Calculated properties

Ga₂AuPt (#26), (110) face, 9.3 Å slab / HSE / DOS within ~0.2 eV of EF: 0.229 states/eV per atom
Pd₂La₂Ge (#127), (100) face, 11.3 Å slab / r2SCAN+D3(BJ)-ATM (remark: doubtful) / DOS within ~0.2 eV of EF: 0.503 states/eV per atom
MgIrCoAl (F-43m), (110) surface, 4.2 Å film / HSE / DOS within ~0.2 eV of EF: 0.325 states/eV per atom / near-EF spin polarization: -18.16 % / highest spin magnetic moment among all atomic sites: 2.003 μB
orthorhombic WTe₂, two-dimensional crystal, 1-layer-thick film / r2SCAN+rVV10 / DOS within ~0.2 eV of EF: 0.133 states/eV per atom
ScSi (Pnma), (001) surface, 5.3 Å film / TASK / DOS within ~0.2 eV of EF: 0.926 states/eV per atom
LaTa2Fe3 (P4/mmm), (110) surface, 8.6 Å film / HISS / DOS within ~0.2 eV of EF: 0.435 states/eV per atom / near-EF spin polarization: -2.28 % / highest spin magnetic moment among all atomic sites: 2.778 μB
ZnCa (#221), (101) face, 10.2 Å slab / HSE / DOS within ~0.2 eV of EF: 0.689 states/eV per atom
CuAg₂Mg, (110)-cut slab, about 11 Å thick, with gold in place of the outermost silver / BEEF-vdW / DOS within ~0.2 eV of EF: 0.298 states/eV per atom
AlFe (#74) / MS-PBEl / DOS within ~0.2 eV of EF: 0.738 states/eV per atom / mean Fermi speed: 3.069 10⁵ m/s / near-EF spin polarization: -57.63 % / highest spin magnetic moment among all atomic sites: 2.188 μB; vs expt.: AlFe (Pm-3m): ordered moment 0 μB (for Fe)
Pt₂RhB (#59), (100) face, 8.3 Å slab / HSE12s (remark: doubtful: the cells may differ in a second way, such as a distortion that only some of them made, so their differences needn't come from the stated change) / DOS within ~0.2 eV of EF: 0.466 states/eV per atom
PtAg8 (I4/mmm), (001) surface, 8.0 Å film / r²SCAN (remark: doubtful) / DOS within ~0.2 eV of EF: 0.307 states/eV per atom
Ga₂Mg, (0001)-cut slab, slab thickness of about 10 Å / GGA-PBEsol (remark: doubtful) / DOS within ~0.2 eV of EF: 0.444 states/eV per atom